{"compound": "ordered In₁.₅Ga₁.₅NPAs", "space_group": "P1", "method": "HSE06", "average volume per atom [Å³/atom]": 20}
{"compound": "LiCuGa₂Se₄", "space_group": "I4̄2m", "method": "sX-LDA", "calculated band-gap energy [eV]": 1.7}
{"compound": "Ag2ZnSiS4", "space_group": "Pc", "system": "+1.5% biaxial strain in the (010) plane", "method": "r2SCAN", "remark": "without LO-TO splitting", "top zone-centre optical mode [cm-1]": 512}
{"compound": "La₃MnN", "space_group": "P4/mmm", "method": "PBEsol+DMFT", "long-time d-shell moment in the paramagnet (maximum over sites) [μ_B]": 3.552, "largest equal-time local magnetic moment of any d shell [μ_B]": 3.686}
{"compound": "K2HgSiSe4", "space_group": "I-42m", "method": "r2SCAN", "lowest zone-center optical phonon frequency (negative if imaginary) [cm-1]": 33.96}
{"compound": "Ti2B", "space_group": "R3m", "method": "PBEsol", "average volume per atom [Å³/atom]": 13}
{"compound": "GaSbAs₂", "space_group": "R3̄m", "system": "at the lattice parameters of GaAlAs₂", "method": "r2SCAN", "remark": "without LO-TO splitting", "top zone-centre optical mode [cm-1]": 214}
{"compound": "TaRuRhAl", "space_group": "I-4m2", "method": "PET-OMAD-S (machine-learned potential)", "single-crystal elastic constant C44 [GPa]": 114.5, "VRH Poisson's ratio": 0.313, "polycrystalline P-wave velocity [km s⁻¹]": 5.542, "shear sound speed (polycrystalline) [km s⁻¹]": 2.892, "θD^el [K]": 395.4}
{"compound": "Rb₂CaCdAs₂", "space_group": "P4̄m2", "method": "MS2", "remark": "doubtful: it includes the strain energy of another functional's geometry", "E_f [eV atom⁻¹]": -0.7}
{"compound": "chalcopyrite BeGeN₂", "method": "mBJ+SOC", "harmonic mean of the directional hole effective masses [m_0]": 0.637}
{"compound": "CoRu3Pd4Si4", "space_group": "I-42m", "method": "PBEsol", "magnetization M [μB/atom]": 0.1}
{"compound": "OsOI₂", "space_group": "Immm", "method": "r2SCAN+rVV10", "near-Fermi-level density of states (DOS, window half-width ≈ 0.2 eV) [states/eV per atom]": 0.360, "mean carrier speed at the Fermi energy [10⁵ m/s]": 5.971}
{"compound": "γ-GaSe", "space_group": "R3m", "system": "ε_[112̄0] = -0.8%, uniaxial", "method": "PBE0", "calculated band-gap energy [eV]": 2.6, "lab value": "unstrained GaSe (R3m): band gap 2.0 eV"}
{"compound": "AgSbAsF12", "space_group": "P1", "method": "HSE12s", "near-Fermi-level density of states (DOS, window half-width ≈ 0.4 eV) [states/eV per atom]": 0.178}
{"compound": "CsAgMgTe2", "space_group": "I-4m2", "method": "PET-OMat-S+D3(BJ) (machine-learned potential)", "lowest zone-center optical phonon frequency (negative if imaginary) [cm-1]": 44.52}
{"compound": "ordered TiTa₀.₅Nb₁.₅", "space_group": "Cmmm", "method": "HSE06", "near-Fermi-level density of states (DOS, window half-width ≈ 0.2 eV) [states/eV per atom]": 1.197, "polycrystalline shear modulus in the Voigt-Reuss-Hill approximation [GPa]": 37.25, "Hill Young's modulus EH [GPa]": 103.3, "VRH Poisson's ratio": 0.387, "polycrystalline P-wave velocity [km s⁻¹]": 4.811, "shear sound speed (polycrystalline) [km s⁻¹]": 2.068}
{"compound": "ordered AgZnAl₀.₅Ga₀.₅Te₃", "space_group": "P1", "system": "under an applied pressure of 6 GPa", "method": "r2SCAN", "average volume per atom [Å³/atom]": 27}
{"compound": "Ti₃CuAl₂", "space_group": "P4/mmm", "method": "HSE12", "calculated band-gap energy [eV]": 0.0}
{"compound": "GeSi2", "space_group": "P-3m1", "system": "-1.5% biaxial strain in the (0001) plane", "method": "GFN1-xTB (tight binding)", "strain energy [meV atom⁻¹]": 5.587, "average in-plane normal stress (+ tensile, − compressive) [GPa]": -2.668}
{"compound": "Ir₂Rh", "space_group": "Immm", "method": "r2SCAN", "average volume per atom [Å³/atom]": 14}
{"compound": "ordered Ba₀.₅Ca₀.₅As₆", "space_group": "Pm", "method": "PBEsol", "θD^el [K]": 131.7}
{"compound": "Nb₃Te₂", "space_group": "I4/mmm", "system": "biaxial ε∥ = +1%, (001) plane", "method": "r2SCAN+D3(BJ)", "lowest zone-center optical phonon frequency (negative if imaginary) [cm-1]": 47.17}
{"compound": "Ta₄AlGe", "space_group": "I422", "method": "PBEsol", "lowest zone-center optical phonon frequency (negative if imaginary) [cm-1]": 93.62, "phonon-limited basal-plane resistivity at 300 K [uOhm cm]": 73.71, "phonon contribution to the c-axis resistivity at 300 K [uOhm cm]": 29.65, "EPC constant λ": 0.563, "electronic mean free path at T = 300 K [nm]": 3.046}
{"compound": "Ta₂O₅", "space_group": "Cmmm", "system": "under an applied pressure of 6 GPa", "method": "HSE06", "remark": "without LO-TO splitting", "top zone-centre optical mode [cm-1]": 904}